TaNbGe in Fmmm | WC | density of states N(E) averaged over approximately E_F ± 0.2 eV: 0.646 states/eV per atom
Hf3TaTi6Ir2 in R3m | DFT-r2SCAN | calculated band gap: 0.0 eV
Zn3In2O6 in R3m, +3% biaxial strain in the (0001) plane | DFT-HSE06 | calculated band gap: 2.2 eV; vs lab value: unstrained Zn3In2O6 (lamellar, wurtzite-type ZnO slabs interspersed with InO3 lamella, R-3m): band gap 2.6 eV
ZrAlN₂ in I4₁/amd, #141 | DFT-HSE06 | ΔE_f: -1.3 eV per atom
YTlSe2 in R-3m | DFT-r2SCAN | lowest optical-branch frequency at the BZ center (negative for an imaginary mode): 43.28 cm⁻¹ | relative permittivity ε_r (electronic contribution, averaged over directions): 7.222 | orientationally averaged refractive index in the long-wavelength limit: 2.687 | extraordinary minus ordinary refractive index: 0.127
Cs₃RbNi₂O₄ in Amm2, #38 | DFT-HSE06 | calculated band gap: 3.9 eV
Ga2AlBP4 in R3m, -2.25% biaxial strain in the (11-20) plane, other dimensions held | r²SCAN+D3(BJ) | calculated lowest direct bandgap: 1.095 eV
Ca₄Au₂AsP in P2/m, #10 | r²SCAN+D3(BJ)-ATM | ΔE_f: -1.0 eV per atom
lithium ozonide (LiO₃) in Imm2, #44 | SevenNet-0 (machine-learned potential) (remark: doubtful: it relaxed to a cell whose proportions differ from the given one's by over 8%) | average volume per atom: 11 Å³/atom; vs lab value: volume 9.78 Å³/atom (diffraction)
AlTlSb₂ in I-42d, #122 | PET-MAD-S 1.6 (machine-learned potential) | average volume per atom: 33 Å³/atom
Sr₂Ag in Pnnm, #58, at 1 GPa | DFT-r2SCAN | density of states N(E) averaged over approximately E_F ± 0.2 eV: 0.687 states/eV per atom
K2NiF4-type rubidium tetrafluorozincate in I4/mmm, #139 | PET-MAD-S 1.6 (machine-learned potential) | lowest optical-branch frequency at the BZ center (negative for an imaginary mode): 80.09 cm⁻¹
SnGe₄ in R3m, #160, [0001] axis strained by +1.6%, remaining dimensions unchanged | PET-OMat-S (machine-learned potential) | lowest optical-branch frequency at the BZ center (negative for an imaginary mode): 35.45 cm⁻¹
InGa3TiSb5 in R3m, on the lattice of InGa3AlSb5 | WC | density of states N(E) averaged over approximately E_F ± 0.2 eV: 0.404 states/eV per atom | near-E_F spin polarization: 94.08 % | largest atomic spin magnetic moment: 1.013 Bohr magnetons
Mn₂FeSi in F-43m, #216 | DFT-PBEsol (remark: not the ground state; doubtful) | density of states N(E) averaged over approximately E_F ± 0.2 eV: 0.379 states/eV per atom | Fermi-surface average of v_F: 1.560 10⁵ m/s | near-E_F spin polarization: 59.51 % | Voigt–Reuss–Hill shear modulus: 145.5 GPa | Young's modulus (Voigt–Reuss–Hill average): 366.9 GPa | elastic stiffness c11: 391.9 GPa
MoNi₂Ga in P4/mmm, #123, lattice fixed to that of MoNi₂Al | DFT-r2SCAN | ρ_ab (phonon-limited, 300 K): 18.29 μΩ·cm | phonon-limited electrical resistivity ρ_c at 300 K: 21.89 μΩ·cm | λ: 0.556 | mean free path of electrons at 300 K: 4.842 nm
2H-SnS2 in P-3m1, -1.6% biaxial strain in the (10-10) plane | DFT (LDA) (remark: without LO-TO splitting) | highest phonon wavenumber at q = 0 (without LO–TO splitting): 340 cm⁻¹; vs lab value: unstrained SnS2 (P-3m1): highest zone-centre phonon 339 cm⁻¹ (single crystal, room-temperature far-infrared reflectivity)
WMo₅ in C2/m, #12 | LDA (VWN) | density of states N(E) averaged over approximately E_F ± 0.2 eV: 0.601 states/eV per atom
K₂CuAuO₄ in Amm2, #38 | DFT-HSE06 (remark: without LO-TO splitting) | highest phonon wavenumber at q = 0 (without LO–TO splitting): 665 cm⁻¹
L12 Ni₃Fe in Pm-3m, #221 | DFT (LDA) | lowest optical-branch frequency at the BZ center (negative for an imaginary mode): 209.9 cm⁻¹
Ba₂CuO₃ in Immm, #71, -0.5% [001] uniaxial strain | r²SCAN+rVV10 | density of states N(E) averaged over approximately E_F ± 0.2 eV: 0.112 states/eV per atom | E_strain: 0.188 meV atom⁻¹ | uniaxial stress (tension positive): -0.713 GPa
Sn₂CuIn in P4/mmm, #123 | DFT-PBEsol | product of resistivity and electron mean free path in the ab plane: 7.979 10⁻¹⁶ Ω m² | (ρλ)_c: 7.949 10⁻¹⁶ Ω m² | Poisson's ratio (Hill): 0.449
NaLaSn₂O₆ in R3, #146, lattice fixed to that of NaLaTi₂O₆ | DFT-PBEsol | nearest-neighbor distance averaged over all atoms: 2.036 Å | mean bond length between the Sn site and its 6 nearest neighbours: 1.987 Å
lithium metaborate (LiBO₂) in C2/c, #15 | r²SCAN+D3(BJ) | average volume per atom: 10 Å³/atom; vs lab value: LiBO2 (P21/c): volume 9.26 Å³/atom (diffraction)
Ag₂CdSiS₄ in Pmn2₁, #31, under biaxial strain of +1.2% in the (010) plane | DFT-PBEsol | E_strain: 1.550 meV atom⁻¹ | direction-averaged in-plane stress σ_ip (positive for tension): 0.972 GPa
AuIn3As2Te2 in P-4m2, at 8 GPa | PET-OMat-S (machine-learned potential) | average volume per atom: 28 Å³/atom
PbCu₂O₃ in Cmmm, #65 | DFT-HSE06 | density of states N(E) averaged over approximately E_F ± 0.2 eV: 0.236 states/eV per atom | Voigt–Reuss–Hill shear modulus: 40.18 GPa | Young's modulus (Voigt–Reuss–Hill average): 107.0 GPa | Poisson's ratio (Hill): 0.332 | longitudinal acoustic velocity (polycrystalline average): 4.553 km/s | transverse wave speed c_T in a polycrystalline solid: 2.285 km/s
ScZnAlO₄ in R3m, #160 | DFT-r2SCAN | orientation-averaged phonon thermal conductivity at 300 K: 19.56 W m⁻¹ K⁻¹ | κ_lat ⊥ c at 300 K: 23.16 W m⁻¹ K⁻¹ | c-axis lattice thermal conductivity at 300 K: 12.36 W m⁻¹ K⁻¹ | isotropic average of the lattice thermal conductivity tensor at 300 K in the absence of isotopic disorder: 19.99 W m⁻¹ K⁻¹
GaAlN₂ in Pmmn, #59, strained +1.5% in shear between [010] and [001] | DFT-r2SCAN | lowest optical-branch frequency at the BZ center (negative for an imaginary mode): 168.2 cm⁻¹ | orientation-averaged phonon thermal conductivity at 300 K: 18.55 W m⁻¹ K⁻¹ | isotropic average of the lattice thermal conductivity tensor at 300 K in the absence of isotopic disorder: 18.67 W m⁻¹ K⁻¹
MgZn₃Se₄ in P-43m, #215 | DFT (LDA) | lowest optical-branch frequency at the BZ center (negative for an imaginary mode): 67.98 cm⁻¹ | relative permittivity ε_r (electronic contribution, averaged over directions): 6.740 | orientationally averaged refractive index in the long-wavelength limit: 2.596 | extraordinary minus ordinary refractive index: 0.000
AlTe in R-3m | HSE06+D3(BJ) | calculated band gap: 1.6 eV
La₆AsP₃Se₂ in C2, #5, +2.4% (100) biaxial strain, out-of-plane dimension fixed | HISS+SOC | calculated band gap: 0.0 eV